Computed values

Formula, Space group, Case, Theory, Remark, Result, experiment
trigonal V₂CrS₄Se₂, "P3m1, #156", +0.75% biaxial strain parallel to (0001), r²SCAN+rVV10, -, calculated electronic band gap 0.00 eV, -
orthorhombic Y₃Pd₄As₄, "Immm, #71", -, PET-OMat-S (machine-learned potential), -, enthalpy of formation -0.99 eV per atom, -
trigonal Ca₂CN₂H₂, "P-3m1, #164", fixed Sr₂CN₂H₂ cell, GGA-PBEsol, -, elastic constant C13 11.42 GPa; elastic constant C33 62.25 GPa; elastic constant C44 19.67 GPa; νH 0.179; vL (polycrystal) 5.372 km s⁻¹; vt (polycrystal) 3.359 km s⁻¹, -
tetragonal B₄P₃As, "I-42m, #121", -, PET-OMat-S (machine-learned potential), -, lowest zone-center optical phonon frequency (negative if imaginary) 255.7 cm-1, -
trigonal W₂Mo₂Se₃Te₅, "P3m1, #156", -1.5% biaxial strain parallel to (0001), optB88-vdW, -, electron effective mass m* 0.54 mₑ, -
CoNi2Ge, P4/mmm, on the lattice of CoNi2Sn, vdW-DF-C09, -, net magnetic moment μ 0.28 μB per atom, -
orthorhombic Sn₂BiSbSe₅, "Cmc2₁, #36", -, r²SCAN, -, volume 30.4 A^3/atom, -
Ba4SbAsBr2, I-4m2, -, GGA-PBEsol, -, elastic constant C33 45.29 GPa; elastic constant C44 10.08 GPa; νH 0.252; vL (polycrystal) 3.144 km s⁻¹; vt (polycrystal) 1.810 km s⁻¹; Debye temperature derived from elastic moduli 176.8 K, -
tetragonal TiNbV₂N₄, "P4/mmm, #123", -, GGA-PBEsol, -, D(E) averaged from about 0.2 eV below to about 0.2 eV above EF 0.703 states/eV per atom, -
trigonal ordered In₀.₅Sc₀.₅N, "P-3m1, #164", ordered P-3m1 structure with 25% unlike-atom pairs, SevenNet-0 (machine-learned potential), -, volume 14.3 A^3/atom, -
rhombohedral TaNb₅C₆, "R32, #155", -1% biaxial strain parallel to (0001), r²SCAN, -, length of lattice vector a 6.343 angstrom; length of lattice vector c 13.37 angstrom; density ρ 7.676 g/cm³; average nearest-neighbor distance ⟨dNN⟩ 2.112 angstrom; d_min(C–first shell) 2.107 angstrom; longest C bond length in the first coordination shell 2.236 angstrom, -
beta-plumbic oxide, "P4₂/mnm, #136", -, CHGNet 0.3.0 (machine-learned potential), -, volume 14.8 A^3/atom, volume = 13.88 Å³/atom (diffraction)
rhombohedral potassium metaniobate, "R3m, #160", shear strain of +2.25% between the [11-20] and [1-100] directions, HSE, -, calculated electronic band gap 3.78 eV, -
rhombohedral TiTa₃C₃Si, "R3m, #160", -, MACE-MPA-0 (machine-learned potential), -, elastic constant C44 44.93 GPa; νH 0.339; vL (polycrystal) 5.290 km s⁻¹; vt (polycrystal) 2.609 km s⁻¹; Debye temperature derived from elastic moduli 377.4 K, -
L12-ordered Fe₃Pt, -, +4.5% [110] uniaxial strain, r²SCAN+rVV10, -, net magnetic moment μ 2.32 μB per atom, unstrained Fe0.75Pt0.25 (Pm-3m): saturation moment per atom = 2.15 μB
orthorhombic ZrAl₂N, "Cmmm, #65", -, PET-OMAD-S (machine-learned potential), without LO-TO splitting, maximum zone-center phonon frequency (no LO-TO splitting) 550 cm-1, -